AuAg7 [Pmm2] by DFT (PBEsol) -> lattice constant a 2.846 Å, lattice constant b 4.712 Å, lattice constant c 9.956 Å, density 11.84 g/cm³, mean distance to the nearest neighbour 2.846 Å
Nb2CAs MAX phase, -2.4% biaxial strain in the (0001) plane by DFT (r2SCAN) -> lattice constant a 3.265 Å, lattice constant c 12.15 Å, density 8.078 g/cm³, mean distance to the nearest neighbour 2.323 Å, shortest distance from As to its first shell of neighbours 2.666 Å, longest distance from As to its first shell of neighbours 2.666 Å; vs expt.: unstrained Nb2CAs (MAX phase, P63/mmc): a = 3.31, c = 11.9 Å; unstrained Nb2CAs (P63/mmc): density 8.025 g/cm³ (theoretical density from lattice parameters)
W2Nb2SSe7 [Pm], +2% biaxial strain in the (001) plane by PBE+D3(BJ) -> lattice constant a 5.893 Å, lattice constant b 3.406 Å, lattice constant c 12.44 Å, density 7.570 g/cm³, mean distance to the nearest neighbour 2.523 Å, shortest distance from Se to its first shell of neighbours 2.539 Å
4H-Ge [P63/mmc], +1% biaxial strain in the (0001) plane by DFT (PBEsol) -> lattice constant a 4.056 Å, lattice constant c 13.11 Å, density 5.169 g/cm³, mean distance to the nearest neighbour 2.467 Å, shortest distance from Ge to its first shell of neighbours 2.458 Å, longest distance from Ge to its first shell of neighbours 2.483 Å; vs expt.: unstrained Ge (4-layer polytype, P63/mmc): a = 3.99, c = 13.107 Å (powder X-ray diffraction refinement); unstrained Ge (diamond, Fd-3m): density 5.32 g/cm³ (298 K)
Pt2GeSi [P2_1/m], -0.5% biaxial strain in the (001) plane by DFT (PBEsol) -> lattice constant a 5.624 Å, lattice constant b 3.618 Å, lattice constant c 6.067 Å, density 13.21 g/cm³, mean distance to the nearest neighbour 2.437 Å, shortest distance from Pt to its first shell of neighbours 2.402 Å
AlGa3N4 [Pm], Pm order with 42% unlike pairs by DFT (PBEsol) -> lattice constant a 5.476 Å, lattice constant b 3.164 Å, lattice constant c 10.28 Å, density 5.446 g/cm³, mean distance to the nearest neighbour 1.918 Å
CoMnAs [P4/nmm], +2% biaxial strain in the (001) plane by DFT (PBEsol) -> lattice constant a 3.655 Å, lattice constant c 5.828 Å, density 8.052 g/cm³, mean distance to the nearest neighbour 2.375 Å, shortest distance from Co to its first shell of neighbours 2.354 Å, longest distance from Co to its first shell of neighbours 2.656 Å
In2Ga3Al3N8 [Pm], -1% biaxial strain in the (001) plane by DFT (r2SCAN) -> lattice constant a 5.549 Å, lattice constant b 3.205 Å, lattice constant c 10.66 Å, density 5.533 g/cm³, mean distance to the nearest neighbour 1.925 Å, shortest distance from Al to its first shell of neighbours 1.866 Å
Sn7Si5 [P3m1], at 1.5 GPa by DFT (PBEsol) -> lattice constant a 4.207 Å, lattice constant c 21.32 Å, density 4.936 g/cm³, mean distance to the nearest neighbour 2.568 Å, shortest distance from Sn to its first shell of neighbours 2.577 Å, longest distance from Sn to its first shell of neighbours 2.759 Å
PbB2GeO6 [R-3] by DFT (PBE) -> lattice constant a 4.846 Å, lattice constant c 16.86 Å, density 5.775 g/cm³, mean distance to the nearest neighbour 1.561 Å, shortest distance from B to its first shell of neighbours 1.386 Å, longest distance from B to its first shell of neighbours 1.386 Å
SnPdRhTi [F-43m], at 15 GPa by DFT (PBEsol) -> lattice constant a 6.189 Å, density 10.53 g/cm³, mean distance to the nearest neighbour 2.680 Å, mean distance from the Ti site to its 8 nearest neighbours 2.680 Å
GaSc2YN4 [I4/mmm] by DFT (PBEsol) -> lattice constant a 4.600 Å, lattice constant c 8.827 Å, density 5.416 g/cm³, mean distance to the nearest neighbour 2.174 Å, shortest distance from Sc to its first shell of neighbours 2.207 Å, longest distance from Sc to its first shell of neighbours 2.303 Å
orthorhombic ZnSb [Pbca] by DFT (PBEsol) -> lattice constant a 6.151 Å, lattice constant b 7.683 Å, lattice constant c 8.058 Å, density 6.528 g/cm³, mean distance to the nearest neighbour 2.638 Å, shortest distance from Sb to its first shell of neighbours 2.638 Å; vs expt.: a = 6.205, b = 7.746, c = 8.103 Å (orthorhombic ZnSb, 300 K, powder XRD, on the paper's own axes), density 6.41 g/cm³
Al5Ni2 [R-3m], -0.8% biaxial strain in the (0001) plane by DFT (LDA) -> lattice constant a 2.768 Å, lattice constant c 42.55 Å, density 4.451 g/cm³, mean distance to the nearest neighbour 2.470 Å, shortest distance from Ni to its first shell of neighbours 2.416 Å, longest distance from Ni to its first shell of neighbours 2.429 Å
HfZr3Ti2N6 [P-3m1], +1% uniaxial strain along [11-20] by DFT (PBEsol) -> lattice constant a 3.142 Å, lattice constant c 15.29 Å, density 7.978 g/cm³, mean distance to the nearest neighbour 2.191 Å, shortest distance from N to its first shell of neighbours 2.145 Å, longest distance from N to its first shell of neighbours 2.285 Å
MoSTe [R3m] by PBE+D3(BJ) -> lattice constant a 3.326 Å, lattice constant c 19.12 Å, density 6.950 g/cm³, mean distance to the nearest neighbour 2.516 Å